Computed values

r2SCAN gives CrNiSe2 (space group P-3m1) (at 5 GPa) a density of states within about 0.2 eV of the Fermi level of 0.316 states/eV per atom, a mean Fermi velocity of 3.513 10⁵ m/s, a spin polarisation near the Fermi level of 99.08 % and a largest spin moment on one atom of 3.101 μB. LAK predicts that CuCeSrO4 (space group I4mm) (remark: doubtful) has a density of states within about 0.2 eV of the Fermi level of 0.520 states/eV per atom. vdW-DF-cx predicts that fluorite-type LuH2 (space group Fm-3m) has a density of states within about 0.2 eV of the Fermi level of 0.191 states/eV per atom and a mean Fermi velocity of 7.236 10⁵ m/s. LDA gives PbSiGe2 (space group P-4m2) (remark: doubtful) a density of states within about 0.2 eV of the Fermi level of 0.047 states/eV per atom. PBE predicts that LaNiCdSi (space group Cmmm) has a density of states within about 0.2 eV of the Fermi level of 0.716 states/eV per atom. PBE gives η-InCu2 a density of states within about 0.2 eV of the Fermi level of 0.202 states/eV per atom. PBE gives GaPbCu6 (space group Pmm2) a density of states within about 0.2 eV of the Fermi level of 0.290 states/eV per atom. PBEsol gives ZnPbSe2 (space group R-3m) (in the PbCdSe2 lattice) a density of states within about 0.2 eV of the Fermi level of 0.036 states/eV per atom, an elastic constant C11 of 52.99 GPa, an elastic constant C12 of 42.19 GPa, an elastic constant C13 of 28.08 GPa, an elastic constant C33 of 75.36 GPa and an elastic constant C44 of 14.89 GPa. r2SCAN predicts that Ge2C3 (space group R3m) ((0001) biaxial strain, ε_∥ = -3%, ε_⊥ = 0) (remark: doubtful) has a density of states within about 0.2 eV of the Fermi level of 0.141 states/eV per atom. PBE gives MoMnSr2O6 (space group Fm-3m) (at 4.5 GPa) (remark: doubtful) a density of states within about 0.2 eV of the Fermi level of 0.288 states/eV per atom, a spin polarisation near the Fermi level of -59.90 % and a largest spin moment on one atom of 1.906 μB. As measured, MoMnSr2O6 (P21/c) at ambient pressure has an ordered moment of 4.17 μB (for Mn, 1.8 K, neutron powder diffraction). PBEsol gives PdCo2 (space group Immm) (+3% (001) biaxial strain) a density of states within about 0.2 eV of the Fermi level of 1.177 states/eV per atom, a mean Fermi velocity of 2.818 10⁵ m/s, a spin polarisation near the Fermi level of -76.50 %, a largest spin moment on one atom of 1.788 μB and a mean in-plane stress, positive in tension of 9.606 GPa. r2SCAN+rVV10 gives AgCu5Sn2 (space group Pm) a density of states within about 0.2 eV of the Fermi level of 0.252 states/eV per atom. SCAN predicts that Al6TaTi (space group Cmmm) has a density of states within about 0.2 eV of the Fermi level of 0.282 states/eV per atom. PW91 predicts that NbBiSr2O6 (space group P4/mmm) has a density of states within about 0.2 eV of the Fermi level of 0.121 states/eV per atom. PBEsol gives InCoO3 (space group P63/mmc) a density of states within about 0.2 eV of the Fermi level of 0.608 states/eV per atom, a spin polarisation near the Fermi level of -81.27 % and a largest spin moment on one atom of 1.421 μB. PBE+D3(BJ) gives 1T-titanium diselenide (space group P-3m1) a density of states within about 0.2 eV of the Fermi level of 0.316 states/eV per atom, a mean Fermi velocity of 4.182 10⁵ m/s, a shear modulus (Hill average) of 31.79 GPa, a Young's modulus (Hill average) of 77.15 GPa, an elastic constant C11 of 118.1 GPa and an elastic constant C12 of 25.97 GPa. Experiment gives it a C11 of 120 GPa (trigonal, single crystal, inelastic neutron scattering) and a C12 of 42 GPa. PBEsol gives Co4HfTiSi4 (space group Cmmm) a density of states within about 0.2 eV of the Fermi level of 0.550 states/eV per atom. revTPSS gives SnCu4Mg (space group F-43m) (at 8 GPa) (remark: doubtful) a density of states within about 0.2 eV of the Fermi level of 0.144 states/eV per atom. r2SCAN gives PtGe3Se3Te (space group P4/mmm) (+2% strain along [110], no Poisson relaxation) (remark: doubtful) a density of states within about 0.2 eV of the Fermi level of 0.225 states/eV per atom. BLYP gives TiNb2TaC3 (space group R3m) a density of states within about 0.2 eV of the Fermi level of 0.511 states/eV per atom. revPBE predicts that CuCaOS (space group Pmmm) (remark: doubtful) has a density of states within about 0.2 eV of the Fermi level of 0.248 states/eV per atom. PBE gives delta-Ni2Al3 (space group P-3m1) a density of states within about 0.2 eV of the Fermi level of 0.270 states/eV per atom, a Drude plasma energy (mean over directions) of 5.336 eV, a Drude plasma energy (in the basal plane) of 5.681 eV, a Drude plasma energy (along c) of 4.568 eV, a resistivity times mean free path, ρλ (mean over directions) of 13.44 10⁻¹⁶ Ω m² and a resistivity times mean free path, ρλ (in the basal plane) of 11.92 10⁻¹⁶ Ω m². PBE predicts that SbTe3 (space group R3m) (at 8 GPa) has a density of states within about 0.2 eV of the Fermi level of 0.562 states/eV per atom and a mean Fermi velocity of 9.140 10⁵ m/s. PBE gives GePb3C3Sn (space group Pm) (+2% biaxial strain in the (100) plane, other dimensions held) a density of states within about 0.2 eV of the Fermi level of 0.227 states/eV per atom, an energy relative to the unstrained cell of 8.432 meV/atom and a mean in-plane stress, positive in tension of 2.906 GPa.